Benchmark for rock-salt NdN

### Density
| source | value | notes |
|---|---|---|
| r2SCAN+rVV10 | 7.7 g/cm³ | calculated |
| r2SCAN | 7.67 g/cm³ | calculated |
| PBE | 7.62 g/cm³ | calculated |
| PBEsol | 8.526 g/cm³ | calculated |
| measured | 7.69 g/cm³ | cubic, theoretical density |
| measured | 7.7 g/cm³ | X-ray density |
| measured | 7.693 g/cm³ | X-ray |

### Formation energy
| source | value | notes |
|---|---|---|
| BEEF-vdW | -1.332 eV/atom | calculated |
| revPBE | -1.193 eV/atom | calculated |
| LAK | -1.482 eV/atom | calculated |
| PBE0 | -1.465 eV/atom | calculated |
| r2SCAN | -1.591 eV/atom | calculated |
| PBE | -1.319 eV/atom | calculated |
| vdW-DF3-opt2 | -1.559 eV/atom | calculated |
| HSE06 | -1.433 eV/atom | calculated |
| LDA | -1.615 eV/atom | calculated |
| rev-vdW-DF2 | -1.529 eV/atom | calculated |
| PBEsol | -1.468 eV/atom | calculated |
| optB86b-vdW | -1.553 eV/atom | calculated |
| r2SCANh | -1.614 eV/atom | calculated |
| HSE06+D3 | -1.59 eV/atom | calculated |
| measured | -73 kcal/mol, or -1.58 eV/atom | formation enthalpy, NaCl type |

### Lattice constant a
| source | value | notes |
|---|---|---|
| rev-vdW-DF2 | 5.139 Å | calculated |
| optB88-vdW | 5.157 Å | calculated |
| HSE06 | 5.145 Å | calculated |
| r2SCAN+rVV10 | 5.14 Å | calculated |
| AM05 | 5.109 Å | calculated |
| PBE0 | 5.146 Å | calculated |
| r2SCAN+D3 | 5.139 Å | calculated |
| LDA | 5.073 Å | calculated |
| PBEsol | 5.107 Å | calculated |
| r2SCAN | 5.156 Å | calculated |
| SCAN | 5.147 Å | calculated |
| r2SCAN-L | 5.153 Å | calculated |
| r2SCAN+D4 | 5.144 Å | calculated |
| HSE06+D3 | 5.089 Å | calculated |
| measured | 5.129 Å | diffraction |
| measured | 5.151 Å | NaCl type |

### Bulk modulus
| source | value | notes |
|---|---|---|
| PBE | 138 GPa | calculated |
| r2SCAN | 147 GPa | calculated |
| measured | 146 GPa | high-pressure powder X-ray diffraction |